Simulation summary

Mg2VF6 [P4_2/mnm] / r2SCAN meta-GGA / volume 11.4 Å³/atom
MgInBr3 [Pm-3m] / r2SCAN+rVV10 / volume 28.8 Å³/atom; vs observed: MgInBr3 (Pnma): volume = 28.69 Å³/atom (diffraction)
MnHf3N3 [P4/mmm] / r2SCAN meta-GGA / volume 11.9 Å³/atom
BaTeO3 [P21/m] / r2SCAN meta-GGA / volume 18.8 Å³/atom; vs observed: volume = 18.76 Å³/atom (diffraction)
NiAs2O4 [P4_2/mbc] / r2SCAN meta-GGA / volume 13.7 Å³/atom
Al3PSe3 [Cm] / r2SCAN meta-GGA / volume 23.5 Å³/atom
YCo5 [P-3m1] / r2SCAN meta-GGA / volume 14.5 Å³/atom; vs observed: YCo5 (P6/mmm): volume = 13.88 Å³/atom (diffraction)
CsBaTa2S6 [P21/m] / r2SCAN meta-GGA / volume 26.0 Å³/atom
Li6SrON2 [P-6m2] / r2SCAN meta-GGA / volume 10.3 Å³/atom
delafossite AgLuO2 / GGA-PBE / volume 16.1 Å³/atom
MgF2·4H2O [C2/m] / r2SCAN+D3 / volume 9.1 Å³/atom
Ca2FeAlPO3 [P4/nmm] / r2SCAN meta-GGA / volume 12.8 Å³/atom
Ba5Mn6C2P6 [Pm] / r2SCAN meta-GGA / volume 23.2 Å³/atom
FeRhPdSn [I-4m2] / r2SCAN meta-GGA / volume 15.2 Å³/atom
ordered Rb0.6Li0.4I [Imm2] / r2SCAN+rVV10 / volume 37.4 Å³/atom
LiCd2 [Cmcm] / r2SCAN meta-GGA / volume 19.2 Å³/atom